Li₆NiCo(CO₃)₂(PO₄)₂ [No. 6] was studied in r²SCAN+U, where its E_form equals -2.17 eV/atom. Within r2SCAN, Tl2HgSnSe4 [I-42m] is found to have an Eg (r2SCAN, no SOC) of 0.83 eV. Experiment gives it a band gap of 1.26 eV. Within r2SCAN, TiCo2Al3 [P4/mmm] is found to have an ε2^inter(3 eV) of 12 and an ε2^inter(5 eV) of 8.8. La₂PdGa₂ [No. 12] was studied in r2SCAN, where its Pd-site Vzz equals 24.7 ×10²¹ V/m², its electric field gradient asymmetry η at the palladium nucleus equals 0.09, its magnitude of the Pd quadrupole coupling constant equals 394 MHz and its highest ν_NQR(Pd) equals 118 MHz. Within r2SCAN, SrRh₄Sn₂ [No. 136] is found to have a shortest Rh–Rh bond length of 2.64 Å, a Rh–Sn nearest-neighbor distance of 2.67 Å and a Sr–Sn nearest-neighbor distance of 3.15 Å. Within r2SCAN, Zr₄FeZn [No. 124] is found to have a net magnetic moment μ of 0.00 μB per atom. Y₃Mg₃Pd₂Ga [No. 189] was studied in r2SCAN, where its ε2^inter(3 eV) equals 10 and its ε2^inter(5 eV) equals 6.3. CaReO₃ [No. 44] was studied in r2SCAN, where its volume per atom equals 15.7 Å³ per atom. CaAg₂SnSe₄ [No. 23] was studied in r²SCAN+rVV10, where its n-type DOS effective mass equals 0.32 m_e, its effective DOS Nc (T = 300 K) equals 4.5e+18 cm^-3, its CB1–CB2 separation equals 1.04 eV, its hole mass equals 0.36 m_e, its density-of-states mass md* for holes equals 0.45 m_e and its Nv at 300 K equals 7.5e+18 cm^-3. Within r2SCAN, TcOF₂ [No. 52] is found to have a computed min. direct gap of 1.23 eV. Within r2SCAN, Sr2Pt4InAs3 [P-4m2] is found to have an ε2^inter(0.5 eV) of 55, an ε2^inter(0.75 eV) of 44, an ε2^inter(1 eV) of 25, an ε2^inter(1.25 eV) of 19, an ε2^inter(1.5 eV) of 16 and an ε2^inter(2 eV) of 13. U3Bi4 [I-43d] was studied in r²SCAN+rVV10, where its Bi-site Vzz equals 16.1 ×10²¹ V/m², its electric field gradient asymmetry η at the bismuth nucleus equals 0.51, its magnitude of the Bi quadrupole coupling constant equals 165 MHz and its highest ν_NQR(Bi) equals 26.8 MHz.